{"formula": "Mg2NiCu", "sg": "Fm-3m", "xc": "SCAN+rVV10", "calculated VBM–CBM gap [eV]": 0.00}
{"formula": "yttrium hafnium nitride (Y2HfN)", "sg": "Immm", "case": "same cell size and shape as Sc2HfN", "xc": "WC", "calculated VBM–CBM gap [eV]": 0.00}
{"formula": "Sc2MgSiN4", "sg": "I-42m", "xc": "HSE06", "calculated VBM–CBM gap [eV]": 3.65}
{"formula": "NbZnLaCaO6", "sg": "P1", "xc": "LDA", "calculated VBM–CBM gap [eV]": 3.05}
{"formula": "indium gallium aluminum arsenide (In2Ga2Al3As7)", "sg": "R3m", "case": "same cell size and shape as In2Ga2Al3P7", "xc": "HSE06", "calculated VBM–CBM gap [eV]": 1.29}
{"formula": "ordered Mo0.75W0.25O3", "sg": "Cm", "case": "ε_biax = +2.4% in the (001) plane, all other strains zero", "xc": "HSE06", "calculated VBM–CBM gap [eV]": 2.82}
{"formula": "Zr-Zn-Cu-In compound ZrZnCuIn", "sg": "F-43m", "xc": "HSE03", "calculated VBM–CBM gap [eV]": 0.00}
{"formula": "lanthanum ruthenium silicide (LaRuSi)", "sg": "P4/nmm", "xc": "LDA", "calculated VBM–CBM gap [eV]": 0.00}
{"formula": "Sn2S3 (tin sesquisulfide)", "sg": "C2/m", "xc": "GW (G₀W₀@HSE06)", "calculated VBM–CBM gap [eV]": 0.90, "experiment": "Sn2S3 (Pnma): band gap 1.14 eV (powder, optical measurement)"}
{"formula": "Zn2OS", "sg": "I-42d", "xc": "r2SCAN", "calculated VBM–CBM gap [eV]": 1.73, "experiment": "ZnO0.5S0.5 (alloy): band gap 2.6 eV (films by pulsed laser deposition and ALD)"}
{"formula": "tantalum tungsten molybdenum nitride (TaWMo2N4)", "sg": "P-3m1", "case": "external pressure of 12 GPa", "xc": "r2SCAN-L", "calculated VBM–CBM gap [eV]": 0.00}
{"formula": "cadmium tin selenide (Cd5Sn3Se8)", "sg": "R-3m", "case": "(0001) biaxial strain, ε = +1.5%", "xc": "HSE06", "calculated VBM–CBM gap [eV]": 0.00}
{"formula": "CaN2Cl2", "sg": "C2/m", "case": "(001) biaxial strain, ε = +1.6%", "xc": "GW (G₀W₀@PBEsol)", "calculated VBM–CBM gap [eV]": 9.40}
{"formula": "ordered Y2Si0.5Ge0.5S", "sg": "I-4m2", "xc": "HSEsol", "calculated VBM–CBM gap [eV]": 0.00}
{"formula": "cadmium metagermanate ilmenite", "sg": "R-3", "xc": "HSE06", "calculated VBM–CBM gap [eV]": 3.38}
{"formula": "ordered In0.5Al0.25Ga0.25P0.5Sb0.5", "sg": "Pm", "xc": "LDA", "remark": "doubtful: the gap is so narrow that the bands may be crossed or inverted", "calculated VBM–CBM gap [eV]": 0.06}
{"formula": "Al3BN3P", "sg": "P3m1", "case": "same cell size and shape as Ga3BN3P", "xc": "HSE06", "calculated VBM–CBM gap [eV]": 2.03}
{"formula": "ordered In0.4Al0.6Sb", "sg": "I-4m2", "case": "external pressure of 1 GPa", "xc": "CAM-B3LYP", "calculated VBM–CBM gap [eV]": 3.81}
{"formula": "1T-titanium diselenide", "sg": "P-3m1", "case": "uniaxial strain ε = -2.4% along [1-100]", "xc": "r2SCAN+D3(BJ)", "calculated VBM–CBM gap [eV]": 0.00, "experiment": "unstrained TiSe2 (1T, normal state (1x1x1), P-3m1): band gap 0.08 eV (300 K, ARPES)"}
{"formula": "CdMgSe2", "sg": "P4/mmm", "case": "on the lattice of CdMgS2", "xc": "HSE06", "remark": "doubtful", "calculated VBM–CBM gap [eV]": 0.76}
{"formula": "zirconium ruthenium cobalt carbide (ZrRuCo2C)", "sg": "P4/mmm", "xc": "HISS", "calculated VBM–CBM gap [eV]": 0.00}
{"formula": "CaCo2B2O", "sg": "I4/mmm", "xc": "HSE06", "calculated VBM–CBM gap [eV]": 0.00}
{"formula": "Rb-Ba-Bi compound RbBaBi", "sg": "P6_3/mmc", "case": "same cell size and shape as RbBaSb", "xc": "HSEsol", "calculated VBM–CBM gap [eV]": 0.60}
{"formula": "In (indium)", "sg": "I4/mmm", "case": "uniaxial strain ε = +1.6% along [110]", "xc": "vdW-DF2", "calculated VBM–CBM gap [eV]": 0.00, "experiment": "unstrained In (I4/mmm): band gap 0 eV (a metal, no gap)"}